Calculated properties

formula, space group, system, expt., method, remark, result
AgHS, Aem2, -0.75% biaxial strain in the (100) plane, -, PET-OMat-S+D3(BJ) (machine-learned potential), -, atomic volume 17.9 Å3/atom
TiCo4Ag3, I4/mmm, -, -, DFT-PBEsol, doubtful, C13 133.8 GPa; C33 194.0 GPa; C44 95.35 GPa; highest spin magnetic moment among all atomic sites 1.391 μB; VRH Poisson's ratio 0.326; polycrystalline longitudinal sound velocity 5.150 km/s
ordered Ba0.5Sr0.5CaOTe, P3m1, -, -, MACE-MPA-0 (machine-learned potential), -, min. optical phonon freq. at Γ (imag. as negative) 46.84 1/cm
AgNaF2, P6_3/mmc, -, -, r²SCAN+rVV10, -, electron effective mass m* 0.58 m_0
TaN, P-62m, at 4 GPa, TaN (P-62m) at ambient pressure: volume 11.34 Å³/atom (diffraction), vdW-DF3-opt2, -, atomic volume 11.2 Å3/atom
Zr2CN, Pnnm, -, -, DFT (r2SCAN), -, intrinsic resistivity at 300 K 39.4 μΩ cm
Pb3CaBa2S6, C2/m, -, -, DFT-PBEsol, -, atomic volume 27.3 Å3/atom
SrCaZn2Te2O10, C2, -, -, DFT (r2SCAN), -, electron effective mass m* 0.37 m_0